When hexagonal CsSrCO$_3$F in P-6m2 (biaxially strained by -2% in the (11-20) plane) is calculated with PET-OMat-S (machine-learned potential), the average volume per atom is 17.8 A^3/atom.

We ran GFN1-xTB (tight binding) on orthorhombic Nb$_{11}$Cr in Cmmm and found that its average volume per atom is 18.2 A^3/atom.

We ran PBEsol on rhombohedral Ga$_7$As$_6$Sb in R3m (biaxially strained by +3% in the (0001) plane) and found that its average volume per atom is 24.6 A^3/atom.

When trigonal Hf$_5$TaAlC$_3$ in P3m1 is calculated with MACE-MPA-0 (machine-learned potential), the average volume per atom is 16.4 A^3/atom.

We ran PET-OMAD-S (machine-learned potential) on trigonal Nb$_3$WTi$_2$C$_6$ in P-3m1 and found that its average volume per atom is 10.5 A^3/atom.

When orthorhombic Mo$_4$Ir$_2$PtAg in Pmm2 is calculated with r2SCAN, the average volume per atom is 15.1 A^3/atom.

In experiments on Cr3Pt (Pm-3n), the volume is 13.03 Å³/atom (diffraction). We ran optPBE-vdW on A15 Cr3Pt in Pm-3n and found that its average volume per atom is 12.8 A^3/atom.

When unstrained Hg7O3Cl2 (Pbcm) is measured, the volume is 22.02 Å³/atom (diffraction). When orthorhombic Hg$_7$O$_3$Cl$_2$ in Pbcm (biaxially strained by -1% in the (001) plane) is calculated with HSE06, the average volume per atom is 23.6 A^3/atom.

We ran PET-MAD-S 1.6+D3(BJ) (machine-learned potential) on orthorhombic N$_2$O in Pnma and found that its average volume per atom is 15.6 A^3/atom.

We ran PBEsol on monoclinic Ga$_4$NP$_2$As in Cm (+3% strain applied along the [001] axis) and found that its average volume per atom is 18.4 A^3/atom.

We ran PET-OMat-S (machine-learned potential) on orthorhombic Lu$_2$SSe$_2$ in Immm and found that its average volume per atom is 26.2 A^3/atom.

We ran r2SCAN on tetragonal TaV$_2$Mo$_2$Si$_{10}$ in I4/mmm and found that its average volume per atom is 13.3 A^3/atom.

We ran SevenNet-0 (machine-learned potential) on orthorhombic La$_5$N$_4$As in Immm and found that its average volume per atom is 21.0 A^3/atom.

We ran r2SCAN on Hf3GaC in Pm-3m and found that its average volume per atom is 17.4 A^3/atom.

We ran r2SCAN on rhombohedral Si$_4$NbC$_3$N$_2$ in R-3m and found that its average volume per atom is 9.0 A^3/atom.

As measured, NaNbO3 (Pbcm) has a volume of 11.89 Å³/atom (diffraction). We ran PBEsol on tetragonal NaNbO$_3$ in P4mm and found that its average volume per atom is 12.4 A^3/atom.

In the lab, unstrained YN (Fm-3m) shows a volume of 14.50 Å³/atom (diffraction). When rock-salt YN in Fm-3m (-0.8% biaxial strain in the (110) plane) is calculated with r2SCAN, the average volume per atom is 14.5 A^3/atom.

When monoclinic Ga$_7$P$_2$As$_3$Sb$_2$ in Cm (under an applied pressure of 2 GPa) is calculated with r²SCAN-L, the average volume per atom is 23.1 A^3/atom.

When La3Pt3InGaSn in Pm (-4.5% biaxial strain in the (100) plane) is calculated with PBEsol, the average volume per atom is 21.5 A^3/atom.

We ran PET-OMat-S (machine-learned potential) on RhIn3 in P42/mnm (at 2 GPa) and found that its average volume per atom is 22.4 A^3/atom.

When monoclinic InAl$_4$BP$_6$ in Cm is calculated with PET-MAD-S 1.6 (machine-learned potential), the average volume per atom is 19.8 A^3/atom.

We ran PBEsol on orthorhombic Au$_2$Cu$_2$SnBi in Fmm2 and found that its average volume per atom is 18.7 A^3/atom.

We ran r2SCAN on tetragonal Be$_4$ZnSe$_5$ in I-4m2 and found that its average volume per atom is 18.3 A^3/atom.

When tetragonal Pb$_2$TiTaO$_6$ in P4/mmm is calculated with r2SCAN, the average volume per atom is 12.9 A^3/atom.